First-principles data

With DFT-HSE06, we obtain for ilmenite-type CoTiO3 a largest atomic spin magnetic moment of 2.600 Bohr magnetons. As measured, CoTiO3 (R-3) has an ordered moment of 3.08 μB (for Co, at 1.5 K, by neutron diffraction, on a powder).

With DFT-PBE, we obtain for N incorporated on the O sublattice in barium zirconium tin oxide (Ba2ZrSnO6) (Fm-3m, #225) (substitution level 1/24) a cell length a of 8.412 Å, a mean dopant–neighbour distance over the 2 closest atoms of 2.125 Å and a ΔV_atom/V_atom of 0.561 %.